According to DFT (PBEsol), InAl4SbAs4 [R3m] (-0.5% biaxial strain in the (11-20) plane) has a volume of 24.9 Å3/atom.

At the SCAN+rVV10 level, kesterite-type Li2CuPS4 shows a volume of 18.2 Å3/atom.

At the DFT (PBEsol) level, SrLaAuSTe2 [Cmcm] (+1.6% biaxial strain in the (001) plane) shows a volume of 28.5 Å3/atom.

Experimentally, unstrained CaMnSi2O6 (C2/c) has a volume of 11.65 Å³/atom (diffraction). According to rigid-ion Morse (force field), CaMnSi2O6 [R-3] (-1% uniaxial strain along [11-20]) has a volume of 12.2 Å3/atom.

According to DFT (PBEsol), Ni3In [P63/mmc] has a volume of 12.5 Å3/atom.

At the r2SCAN meta-GGA level, Rh2NiInB [No. 123] shows a volume of 13.1 Å3/atom.

At the DFT (PBEsol) level, Sb2Se5 [No. 43] shows a volume of 38.4 Å3/atom.

According to MACE-MPA-0 (machine-learned potential), TaAs [No. 160] has a volume of 17.6 Å3/atom.

According to optPBE-vdW, D022 WNi3 has a volume of 12.0 Å3/atom.

According to DFT-LDA, LiSrN [No. 131] has a volume of 17.2 Å3/atom.

At the DFT (PBEsol) level, GaAlN2 [R-3m] (+2.25% uniaxial strain along [0001]) shows a volume of 9.0 Å3/atom.

At the GAM level, Co2TiAl [No. 123] shows a volume of 12.4 Å3/atom.

At the HSE06 hybrid DFT level, Cu2ZnCl4 [No. 111] shows a volume of 22.7 Å3/atom.

At the SevenNet-0+D3(BJ) (machine-learned potential) level, Rb2AuBr [No. 166] (remark: doubtful: it relaxed to a cell whose proportions differ from the given one's by over 8%) shows a volume of 41.3 Å3/atom.

According to PET-MAD-S 1.6 (machine-learned potential), LaIrZn [No. 187] (+0.8% axial strain in the [1-100] direction) has a volume of 21.7 Å3/atom.

At the DFT-LDA level, chalcopyrite CdSiP2 ((100) in-plane biaxial strain of -1%) shows a volume of 20.4 Å3/atom.

At the HSE06 hybrid DFT level, Ag2BiAsO6 [No. 5] (-1.2% axial strain in the [100] direction) shows a volume of 13.8 Å3/atom.

According to r2SCAN meta-GGA, Sb3Al2N5 [No. 119] has a volume of 14.7 Å3/atom.

According to MACE-MPA-0 (machine-learned potential), MoRu [No. 221] has a volume of 15.0 Å3/atom.

At the DFT (PBEsol) level, BeCd2S2Se [No. 44] shows a volume of 21.8 Å3/atom.

At the PET-MAD-S 1.6 (machine-learned potential) level, HfGe2N4 [No. 122] shows a volume of 11.8 Å3/atom.

At the r2SCAN meta-GGA level, ordered In0.2Ga0.8P0.6As0.4 [No. 160] shows a volume of 22.3 Å3/atom.

According to r2SCAN+SOC, NbPtCu4 [No. 216] ((110) in-plane biaxial strain of +1.6%) has a volume of 13.1 Å3/atom.

According to vdW-DF, ordered Ca2SiSe3.5S0.5 [No. 6] ((100) in-plane biaxial strain of +1.6%) has a volume of 27.7 Å3/atom.